Simulation summary

[PBE+D3(BJ)] 6H-CdI2 [P-3m1], (0001) plane strained biaxially by -1.5% (remark: without LO-TO splitting): maximum zone-center phonon frequency (no LO-TO splitting) = 152 cm-1
[SevenNet-l3i5 (machine-learned potential)] PdAu6AgIn2 [P3m1] (remark: without LO-TO splitting): maximum zone-center phonon frequency (no LO-TO splitting) = 155 cm-1
[DFT-PBEsol] half-Heusler TiPtGe [F-43m], +1% biaxial strain in (111), no Poisson relaxation (remark: without LO-TO splitting): maximum zone-center phonon frequency (no LO-TO splitting) = 240 cm-1
[MACE-MPA-0 (machine-learned potential)] Ag2CrO4 [Cmcm] (remark: without LO-TO splitting): maximum zone-center phonon frequency (no LO-TO splitting) = 832 cm-1
[GFN1-xTB (tight binding)] InB5P6 [P-62m] (remark: without LO-TO splitting): maximum zone-center phonon frequency (no LO-TO splitting) = 964 cm-1
[PET-OMat-S (machine-learned potential)] In2GaAlSb4 [R3m] (remark: without LO-TO splitting): maximum zone-center phonon frequency (no LO-TO splitting) = 299 cm-1
[SevenNet-l3i5 (machine-learned potential)] CaPbTi2O5Se [Amm2] (remark: without LO-TO splitting): maximum zone-center phonon frequency (no LO-TO splitting) = 775 cm-1
[PET-MAD-S 1.6+D3(BJ) (machine-learned potential)] LiGaAsCl [I2_12_12_1], (010) plane strained biaxially by -1% (remark: without LO-TO splitting): maximum zone-center phonon frequency (no LO-TO splitting) = 352 cm-1
[PET-MAD-S 1.6+D3(BJ) (machine-learned potential)] Cd3Hg2S3Se2 [R3m], -1% biaxial strain in the (0001) plane (remark: without LO-TO splitting): maximum zone-center phonon frequency (no LO-TO splitting) = 292 cm-1
[MACE-MPA-0 (machine-learned potential)] Sr2ScNbO6 [P4/mmm] (remark: without LO-TO splitting): maximum zone-center phonon frequency (no LO-TO splitting) = 793 cm-1
[DFT (r2SCAN)] LaSc2S4Br [P4/mmm] (remark: without LO-TO splitting): maximum zone-center phonon frequency (no LO-TO splitting) = 308 cm-1
[DFT-PBEsol] Co2NiSi6 [P-3m1], (0001) plane strained biaxially by -1.2% (remark: without LO-TO splitting): maximum zone-center phonon frequency (no LO-TO splitting) = 411 cm-1
[DFT-PBEsol] FeAlO3 [R32] (remark: without LO-TO splitting): maximum zone-center phonon frequency (no LO-TO splitting) = 669 cm-1
[MACE-MPA-0 (machine-learned potential)] Ag3In3Sb2 [Pmm2] (remark: without LO-TO splitting): maximum zone-center phonon frequency (no LO-TO splitting) = 147 cm-1
[DFT (r2SCAN)] Ti2CN [P-3m1] (remark: without LO-TO splitting): maximum zone-center phonon frequency (no LO-TO splitting) = 744 cm-1
[PET-OMAD-S (machine-learned potential)] Al4P3As [Cm] (remark: without LO-TO splitting): maximum zone-center phonon frequency (no LO-TO splitting) = 428 cm-1
[DFT (r2SCAN)] Na4Mg2CS2 [P4/mmm] (remark: without LO-TO splitting): maximum zone-center phonon frequency (no LO-TO splitting) = 388 cm-1
[SevenNet-0 (machine-learned potential)] B2NP [R3m], (0001) plane strained biaxially by +1% (remark: without LO-TO splitting): maximum zone-center phonon frequency (no LO-TO splitting) = 919 cm-1
[PET-OMAD-S (machine-learned potential)] NaYAsBr [R3m], -2% biaxial strain in the (0001) plane (remark: without LO-TO splitting): maximum zone-center phonon frequency (no LO-TO splitting) = 218 cm-1
[MACE-MPA-0 (machine-learned potential)] La2GaAlO6 [P4/mmm] (remark: without LO-TO splitting): maximum zone-center phonon frequency (no LO-TO splitting) = 649 cm-1
[DFT-PBEsol] V2CSi [R-3m] (remark: without LO-TO splitting): maximum zone-center phonon frequency (no LO-TO splitting) = 742 cm-1
[SevenNet-0 (machine-learned potential)] HfZr3S8 [Amm2] (remark: without LO-TO splitting): maximum zone-center phonon frequency (no LO-TO splitting) = 317 cm-1
[DFT-PBEsol] MgS [P6_3mc] (remark: without LO-TO splitting): maximum zone-center phonon frequency (no LO-TO splitting) = 393 cm-1 [observed: MgS (Fm-3m): highest zone-centre phonon 240 cm⁻¹ (infrared spectroscopy)]
[DFT-PBEsol] L12 SnPt3 [Pm-3m] (remark: without LO-TO splitting): maximum zone-center phonon frequency (no LO-TO splitting) = 176 cm-1
[PBE+D3(BJ)] Ga4SeS3 [P3m1], (0001) plane strained biaxially by -2.4% (remark: without LO-TO splitting): maximum zone-center phonon frequency (no LO-TO splitting) = 365 cm-1
[GFN1-xTB (tight binding)] GeSi2N4 [Imma], +1.6% biaxial strain in the (001) plane (remark: without LO-TO splitting): maximum zone-center phonon frequency (no LO-TO splitting) = 720 cm-1
[PET-OMat-S (machine-learned potential)] MoSe2, two-dimensional crystal, uniaxially strained in-plane by -2.4%, normal to a shortest lattice vector (remark: without LO-TO splitting): maximum zone-center phonon frequency (no LO-TO splitting) = 348 cm-1
[PET-OMat-S+D3(BJ) (machine-learned potential)] WSi2 [P6_422], using the CrSi2 cell parameters (remark: without LO-TO splitting): maximum zone-center phonon frequency (no LO-TO splitting) = 539 cm-1 [observed: WSi2 (I4/mmm): highest zone-centre phonon 450 cm⁻¹ (film, Raman scattering)]
[DFT-PBE] NiSi2 [Fm-3m] (remark: without LO-TO splitting): maximum zone-center phonon frequency (no LO-TO splitting) = 312 cm-1
[rev-vdW-DF2] PbZnSSe [P3m1], -3% uniaxial strain along [0001] (remark: without LO-TO splitting): maximum zone-center phonon frequency (no LO-TO splitting) = 224 cm-1
[DFT (LDA)] rock-salt ZnO [Fm-3m], +1% biaxial strain in (001), no Poisson relaxation (remark: without LO-TO splitting): maximum zone-center phonon frequency (no LO-TO splitting) = 249 cm-1 [observed: unstrained ZnO (P63mc): highest zone-centre phonon 551.7 cm⁻¹ (single crystal, 10 K, inelastic neutron scattering)]
[PET-OMAD-S (machine-learned potential)] marcasite FeS2, (001) plane strained biaxially by +1% (remark: without LO-TO splitting): maximum zone-center phonon frequency (no LO-TO splitting) = 449 cm-1 [observed: unstrained FeS2 (Pnnm): highest zone-centre phonon 455 cm⁻¹ (Raman scattering)]